Crystal, Space group, Case, measured, Method, Result
ZrTiVN3 (zirconium titanium vanadium nitride), P3m1, "C_{N} defect (next to 3 Ti and 3 V), 1 of 12 replaced", -, DFT-LDA, density of states within about 0.4 eV of the Fermi energy 0.465 states/eV per atom
SnBr2, P-3m1, -, "SnBr2 (Pnma): band gap 3.4 eV (powder, 300 K, diffuse reflectance)", MS-PBEl, calculated minimum direct band gap 2.276 eV
KRbCoF6, F-43m, -, -, r2SCAN meta-GGA, largest atomic spin magnetic moment 3.467 Bohr magnetons; alloy formation enthalpy from the Fm-3m parent compounds Rb2CoF6 and K2CoF6 3.937 meV per atom
Mo6IrCu intermetallic, Pm-3, "neutral V_{Mo} defect, 32-atom cell, μ_i = μ_i(pure element)", -, DFT (PBEsol), ΔE_f 2.59 eV
Cd1 Cl2 S1 Sn1, Cmcm, "sheet, 1 monolayer", -, rVV10, m_h* (harmonic average over directions) 5.704 m_0
orthorhombic CuGeO3, -, -, -, TM, largest atomic spin magnetic moment 0.669 Bohr magnetons
TiFeCoGa, F-43m, "(110) surface, 8.1 Å film", -, PBEsol+DMFT, largest long-lived d-shell local moment in the paramagnetic state 1.180 Bohr magnetons; maximum equal-time d-shell moment 2.066 Bohr magnetons; quasiparticle mass enhancement 1.802
Ti2CoGa, P4/mmm, "Ni substituting for Co, 1 in 8", -, r2SCAN meta-GGA, density of states within about 0.4 eV of the Fermi energy 0.946 states/eV per atom
CrTe2I, C2/m, -, -, HSE06+D3(BJ), m_h* (harmonic average over directions) 0.303 m_0; largest atomic spin magnetic moment 3.429 Bohr magnetons
Au3Cu2Zn3 intermetallic, P-62m, -, -, DFT (PBEsol), density of states within about 0.4 eV of the Fermi energy 0.299 states/eV per atom
V2W3C2N3, P3m1, "Mo substituting for W (site 3 of 3), 1 in 12", -, DFT (PBEsol), substitutional energy -0.20 eV
W2Mo7Pt3, Pm, "Ta substituting for W (site 2 of 2), 1 in 4", -, DFT (PBEsol), density of states within about 0.4 eV of the Fermi energy 0.852 states/eV per atom